Q: What does TM give for Cl on the S site (ClS) (site 2 of 5) in a sheet of ZrSn₄S₁₀ (substitution level 1/20) (remark: doubtful: it includes the strain energy of another functional's geometry)?
A: The substitutional energy is -0.58 eV.

Q: What does vdW-DF-C09 give for HfVTa4Si4 [P4/m]?
A: The near-Fermi-level density of states (DOS, window half-width ≈ 0.4 eV) is 0.535 states/eV per atom.

Task: estimate the HLE16 result for Pt on the Zn site (PtZn) in InGaZnO₄ [No. 160] (substitution level 1/4).
Answer: calculated maximum bandgap in the neighbourhood of the Fermi energy 0.967 eV and calculated E_gap (HOMO-LUMO) 0.967 eV
Experimentally, undoped InGaZnO4 (R-3m) has a band gap of 3.27 eV (powder, optical gap).

Task: estimate the DFT (LDA) result for Re on the Ti site (ReTi) in tetragonal SrTiO₃ (substitution level 1/8) (remark: doubtful: it includes the strain energy of another functional's geometry).
Answer: substitutional energy 5.65 eV

Task: estimate the DFT (r2SCAN) result for Zn₄SSeTe₂ [No. 121].
Answer: hole effective mass (harmonic mean over directions) 0.269 mₑ

Task: estimate the DFT (r2SCAN) result for Se on the As site (SeAs) (site 6 of 7) in Ga₅Al₃PAs₇ [No. 1] (substitution level 1/14) (remark: doubtful).
Answer: substitutional energy 0.66 eV

Q: What does hybrid DFT (HSE06) give for Pb on the Tl site (PbTl) in TlGaO₂ [No. 46] (substitution level 1/8)?
A: The calculated maximum bandgap in the neighbourhood of the Fermi energy is 3.021 eV and the calculated E_gap (HOMO-LUMO) is 0.000 eV.

Q: What does hybrid DFT (HSE06) give for Au substituting for Sc (site 1 of 2) in Sc2S3 [Fddd] (1 in 16)?
A: The calculated maximum bandgap in the neighbourhood of the Fermi energy is 1.707 eV and the calculated E_gap (HOMO-LUMO) is 1.707 eV.
When undoped Sc2S3 (Fddd) is measured, the band gap is 2.53 eV (powder, diffuse reflection spectroscopy).

Q: What does DFT-PBEsol give for NiB₂O₄ [No. 15] (remark: not the ground state)?
A: The largest single-site spin moment (m_max) is 1.602 μ_B.

Task: estimate the optB86b-vdW result for Al on the Si site (AlSi) (next to 6 Fe, 1 Ir and 6 Si) in Fe₃IrSi₄ [No. 146] (substitution level 1/16) (remark: doubtful: it includes the strain energy of another functional's geometry).
Answer: substitutional energy 0.27 eV

Q: What does DFT-PBEsol give for the (100) surface of TbAgTe2 [P-421m] (6.9 Å film) (remark: not the ground state)?
A: The magnetic moment per atom is 1.50 Bohr magnetons per atom.

Q: What does rev-vdW-DF2 give for a neutral interstitial N atom (Nᵢ) in WRu₃Si₂ [No. 123] (24-site supercell) (remark: doubtful)?
A: The near-Fermi-level density of states (DOS, window half-width ≈ 0.4 eV) is 0.408 states/eV per atom.

Task: estimate the hybrid DFT (HSE06) result for beta-NaFeO2-type LiInS₂ (100) (13.8 Å thick film).
Answer: calculated minimum direct band gap 2.794 eV
Experimentally, bulk LiInS2 (Pna21) has a band gap of 3.56 eV (295 K, optical transmittance).

Q: What does hybrid DFT (HSE06) give for In7GaAs6Sb2 [Pm]?
A: The enthalpy of formation is -0.31 eV/atom.

Q: What does DFT-PBEsol give for BaIrIn₂ [No. 63]?
A: The near-Fermi-level density of states (DOS, window half-width ≈ 0.2 eV) is 0.472 states/eV per atom.

Task: estimate the DFT (r2SCAN) result for the (001) surface of Co5Pt2 [C2/m] (17.1 Å film).
Answer: work function φ 4.52 eV

Task: estimate the DFT (LDA) result for VPt₇ (100) [No. 139] (9.7 Å thick film) (remark: doubtful: it includes the strain energy of another functional's geometry).
Answer: E_surf 2.79 J/m^2

Task: estimate the vdW-DF-cx result for a neutral Pt-on-Sn antisite defect (PtSn) (next to 4 S and 2 Se) in SnPtS₃Se [No. 12] (48-site supercell, all Δμ = 0 relative to the elemental phases) (remark: doubtful: it includes the strain energy of another functional's geometry).
Answer: formation enthalpy 0.11 eV

Q: What does DFT-PBEsol give for Ag₃AsS₄ (100) [No. 121] (11.3 Å thick film)?
A: The CBM depth below vacuum is 5.11 eV.

Q: What does DFT (LDA) give for Zn₂SiO₄ (100) [No. 121] (9.4 Å thick film)?
A: The ionization energy is 8.01 eV.

Task: estimate the PET-OMat-S (machine-learned potential) result for MgZrAl [No. 189].
Answer: elastic stiffness constant C44 74.85 GPa, VRH Poisson's ratio 0.227, aggregate compressional wave velocity V_P 6.247 km/s, transverse wave speed c_T in a polycrystalline solid 3.715 km/s and Θ_D (elastic) 450.6 K

Task: estimate the HSEsol result for Zr5Ti2N7 [I4/mmm].
Answer: near-Fermi-level density of states (DOS, window half-width ≈ 0.4 eV) 0.308 states/eV per atom, Voigt–Reuss–Hill shear modulus 180.8 GPa, Young's modulus E in the Hill approximation 448.5 GPa, elastic stiffness constant C11 521.4 GPa, elastic stiffness constant C12 225.9 GPa and elastic stiffness constant C13 124.4 GPa

Task: estimate the DFT (LDA) result for a neutral Sc-on-Mo antisite defect (ScMo) in CaSc₂MoO₆ [No. 146] (40-site supercell).
Answer: calculated maximum bandgap in the neighbourhood of the Fermi energy 2.358 eV and calculated E_gap (HOMO-LUMO) 0.000 eV

Q: What does DFT-PBEsol give for CsLiBr₂ [No. 71]?
A: The Voigt–Reuss–Hill shear modulus is 6.90 GPa, the Young's modulus E in the Hill approximation is 18.10 GPa and the aggregate compressional wave velocity V_P is 2.588 km/s.